Computed values

With r2SCAN+D3(BJ), we obtain for PtNb2S6 (C2/m) (at 1.5 GPa) a maximum first-shell bond length around platinum of 2.329 angstrom and a dilatation ΔV/V of -3.291 %.

With HSE06 hybrid DFT, we obtain for Al3Ga2InP6 (P3m1) (remark: doubtful) an electron effective mass of 0.42 mₑ.

Calculations on AuAgCo4Zr6 (I4/mmm) ([001] axis strained uniaxially by +1%) with HSE06 hybrid DFT yield a density of states within about 0.4 eV of the Fermi energy of 0.848 states/eV per atom.

With HSE12, we obtain for Lu2AsTe (P63/mmc) a V/N of 25 Å^3/atom.

With DFT (PBEsol), we obtain for Ce5P4S (Immm) a density of states within about 0.2 eV of the Fermi energy of 2.592 states/eV per atom, a spin polarisation in the vicinity of the Fermi level of 44.22 %, a G_Hill of 54.10 GPa, an E_Hill of 133.1 GPa, a largest local magnetic moment (spin contribution) of 0.402 Bohr magnetons and a Voigt-Reuss-Hill Poisson ratio ν_VRH of 0.230.

Calculations on YSeF (C2/m) with vdW-DF-cx yield a V/N of 21 Å^3/atom. Experimentally, YSeF (Pnma) has a volume of 21.28 Å³/atom (diffraction).

Calculations on MoAl (C2/m) with DFT (PBEsol) yield a density of states within about 0.4 eV of the Fermi energy of 0.606 states/eV per atom.

With r2SCAN+rVV10, we obtain for TiPtS2Se2 (P-3m1) (-2.25% biaxial strain in the (11-20) plane, other dimensions held) an average nearest-neighbor distance of 2.453 angstrom, a minimum first-shell distance around Pt of 2.472 angstrom and a maximum first-shell bond length around platinum of 2.478 angstrom.

Calculations on Cd4SSe2Te (I-42m) with LAK (remark: doubtful: it includes the strain energy of another functional's geometry) yield a formation enthalpy of -0.8 eV/atom.

Calculations on BaMn2Pb2 (I4/mmm) with r2SCAN meta-GGA yield a density of states within about 0.2 eV of the Fermi energy of 0.265 states/eV per atom and a largest local magnetic moment (spin contribution) of 4.155 Bohr magnetons.

With LMBJ, we obtain for HgAgSI (Pmma) (ε_biax = +0.8% in the (001) plane) a directionally averaged hole effective mass (harmonic mean) of 1.643 mₑ.

With DFT (PBEsol), we obtain for Al6Ta5 (Cmmm) a density of states within about 0.4 eV of the Fermi energy of 0.512 states/eV per atom.

With DFT (PBEsol), we obtain for Ti2ZrHfGe8 (Pmm2) a V/N of 17 Å^3/atom.

Calculations on ZrPo (P63/mmc) with DFT (PBEsol) yield a lowest zone-centre optic mode frequency (negative when imaginary) of 93.36 cm-1.

With HSE06 hybrid DFT, we obtain for AgSbSe (Pnma) ([001] axis strained uniaxially by -0.8%) a lattice parameter along the a axis of 12.98 angstrom, a b-axis lattice constant of 4.340 angstrom, a cell parameter along the c axis of 6.327 angstrom, a density of 5.752 g/cc, an average nearest-neighbor distance of 2.584 angstrom and a minimum first-shell distance around Sb of 2.551 angstrom.

With r2SCAN meta-GGA, we obtain for FeRuSrO6 (P312) a computed bandgap of 0.3 eV.